According to DSH, InGa3Te3Se (P3m1) (+1.5% biaxial strain in the (0001) plane, other dimensions held) has a theoretical Eg (direct) of 1.289 eV.
At the MACE-MPA-0 (machine-learned potential) level, B2CS (I-42d) shows a lowest zone-center optical phonon frequency (negative if imaginary) of 313.9 cm-1.
According to HSEsol, tetragonal Au2 Ca1 Mg1 Si1 (I4̄m2) has a D(E) averaged from about 0.2 eV below to about 0.2 eV above EF of 0.433 states/eV per atom.
At the DFT (LDA) level, orthorhombic As2 Mg1 (Pna2₁) (remark: doubtful: it includes the strain energy of another functional's geometry) shows an enthalpy of formation of -0.24 eV atom⁻¹.
At the hybrid DFT (HSE06) level, hexagonal Y1 Zr3 (P6̄m2) shows a lowest zone-center optical phonon frequency (negative if imaginary) of 77.24 cm-1.
According to PET-OMat-S (machine-learned potential), tetragonal P2 Sn1 Zn1 (P4̄m2) has a direction-averaged lattice contribution to the thermal conductivity at room temperature of 42.96 W/m·K, a phonon thermal conductivity κph in the plane normal to c at room temperature of 45.25 W/m·K, a κph ∥ c at room temperature of 38.37 W/m·K and a mean phonon thermal conductivity κph at room temperature, excluding phonon-isotope scattering of 50.49 W/m·K. As measured, P2 Sn1 Zn1 (I-42d) has a thermal conductivity of 4.2 W/(m K) (polycrystal, 300 K, flash thermal diffusivity).
At the DFT (PBEsol) level, orthorhombic Al4 Au1 Ca2 Pt5 (Cmmm) (-0.75% [001] uniaxial strain) shows a unit-cell edge length a of 5.568 angstrom, a b lattice parameter of 9.707 angstrom, a c-axis length of 7.823 angstrom, a theoretical density of 10.69 g/cc, a ⟨dNN⟩ of 2.634 angstrom and a minimum first-shell distance around Au of 2.583 angstrom.
According to HSEsol, cubic Ni1 V1 (Pm3̄m) (remark: doubtful: the cell is unstable against strain in DFT) has an elastic stiffness coefficient c11 of 133.2 GPa, an elastic stiffness coefficient c12 of 207.0 GPa and an elastic stiffness coefficient c44 of -5.19 GPa.
At the DFT (PBEsol) level, trigonal Pd1 Zn2 (P3̄m1) shows a lowest zone-center optical phonon frequency (negative if imaginary) of 95.64 cm-1.
At the DFT (PBEsol) level, tetragonal Ag1 Au1 Ta1 (P4/nmm) shows a compression modulus of 167 GPa.
At the WC level, NaGeN (P63mc) shows an atomic volume of 14.4 Å³/atom.
At the DFT (LDA) level, LaNi2P2 (I4/mmm) shows an atomic volume of 14.7 Å³/atom. As measured, it has a volume of 15.47 Å³/atom (diffraction).
According to DFT (PBEsol), monoclinic Cd1 Mg3 S2 Te2 (Pm) (remark: doubtful) has a low-frequency dielectric constant of 8.6.
According to DFT (PBEsol), tetragonal Li2 Rb2 Se1 Te1 (P4mm) has a conduction-band effective mass of 0.24 m_0.
At the optB88-vdW level, orthorhombic Al2 Ga2 P1 Sb3 (Cmm2) shows a compression modulus of 52 GPa.
At the PBEsol+U level, trigonal Hg1 Mg3 S1 Te3 (P3m1) shows a hole effective mass mh* harmonically averaged over directions of 0.203 m_0.
At the DFT (PBEsol) level, trigonal Eu1 Mn2 P2 (P3̄m1) shows a net magnetic moment μ of 2.07 μ_B/atom.
According to SevenNet-0 (machine-learned potential), tetragonal As2 Ge2 Nb1 Ti1 (P4mm) has a lowest zone-center optical phonon frequency (negative if imaginary) of 77.67 cm-1.
According to DFT (LDA), hexagonal Ge1 K1 Tl1 (P6̄m2) has a D(E) averaged from about 0.2 eV below to about 0.2 eV above EF of 0.143 states/eV per atom.
At the DFT (PBEsol) level, monoclinic Al1 Cd1 Ge1 N3 (P2₁) shows a conduction-band effective mass of 0.22 m_0.
At the MGGAC level, cubic Ba2 O6 Sc1 V1 (Fm3̄m) (remark: doubtful) shows a hole effective mass mh* harmonically averaged over directions of 1.406 m_0.
At the PET-OMAD-S (machine-learned potential) level, rhombohedral Ba2 Ca1 Si6 (R3̄) shows an enthalpy of formation of -0.40 eV atom⁻¹.
According to optPBE-vdW, BaAu2Si2 (I4/mmm) (remark: without LO-TO splitting) has a top zone-centre optical mode of 293 cm-1.
According to rSCAN, hexagonal As1 La1 Pt1 (P6̄m2) has an enthalpy of formation of -1.44 eV atom⁻¹.
According to DFT (PBEsol), tetragonal Cs1 K1 Li4 Rb2 Te4 (I4mm) (remark: without LO-TO splitting) has a top zone-centre optical mode of 320 cm-1.
At the SCAN+rVV10 level, InGaS2 (R3m) (-0.5% uniaxial strain along [0001]) shows a theoretical electronic band gap of 1.39 eV.
At the DFT (r2SCAN) level, Fe4SiGe3 (Im-3m) shows a theoretical density of 8.629 g/cc, a ⟨dNN⟩ of 2.448 angstrom, a unit-cell edge length a of 5.653 angstrom, a mean interatomic distance between silicon and its 8 nearest neighbouring atoms of 2.448 angstrom and a mean interatomic distance between germanium and its 8 nearest neighbouring atoms of 2.448 angstrom.
According to r2SCAN+D3(BJ), rhombohedral Al4 Ga1 N5 (R3̄m) has an atomic volume of 8.4 Å³/atom.
At the vdW-DF-C09 level, Y4Zr4PbSb3 (I4mm) (remark: doubtful: it includes the strain energy of another functional's geometry) shows a ΔE_mix vs. P4/nmm YZrPb and P4/nmm YZrSb of 1.626 meV atom⁻¹.
At the hybrid DFT (HSE06) level, β-WP₂ shows a D(E) averaged from about 0.2 eV below to about 0.2 eV above EF of 0.138 states/eV per atom.
At the DFT (PBEsol) level, InGaSe2 (Pmn21) shows a unit-cell edge length a of 3.962 angstrom, a b lattice parameter of 4.556 angstrom, a c-axis length of 10.56 angstrom, a theoretical density of 5.969 g/cc and a ⟨dNN⟩ of 2.517 angstrom.
According to hybrid DFT (HSE06), tetragonal Bi1 Nb2 Rh2 Sb1 (P4̄m2) has a D(E) averaged from about 0.4 eV below to about 0.4 eV above EF of 0.509 states/eV per atom, a degree of spin polarisation around EF of 79.50 %, a maximum local spin moment of 1.356 μ_B and a ΔE_mix vs. F4̄3m NbRhSb and F4̄3m NbRhBi of -15.41 meV atom⁻¹.